Simulation summary

Mg2CdAs2 in Pm; r2SCAN+rVV10; V/N: 21.7 Å3/atom
Sc5Pd4Si6 in Immm; GGA-PBE; V/N: 16.8 Å3/atom; vs experimental value: volume 16.50 Å³/atom (293 K, diffraction)
KCo3O4 in Pmn21; r2SCAN+U; V/N: 13.4 Å3/atom
trilithium hexafluoroaluminate in R3̄; r²SCAN; V/N: 9.4 Å3/atom
CdMnI₄ in C2/m; r2SCAN+U+rVV10; V/N: 35.0 Å3/atom
Rb₂NaLaSb₂ in Ibam; r²SCAN; V/N: 42.5 Å3/atom
PtAu₂I₄ in I4/m; r2SCAN+D4; V/N: 39.9 Å3/atom
YNI in C2/m; r2SCAN+rVV10; V/N: 23.5 Å3/atom